DFT results

With r2SCAN+rVV10, we obtain for Ca2CuO2Br2 (space group I4/mmm) an atomic volume of 18 Å^3/atom. In the lab, Ca2CuO2Br2 (I4/mmm) shows a volume of 18.52 Å³/atom (diffraction).

Calculations on ORbTl (space group C2/m, no. 12) with optB86b-vdW yield an atomic volume of 25 Å^3/atom.

Calculations on Al3GaLa (space group I4mm, no. 107) with DFT (r2SCAN) yield an atomic volume of 21 Å^3/atom.

With DFT (r2SCAN), we obtain for PbGaO2 (space group R-3m) an atomic volume of 14 Å^3/atom.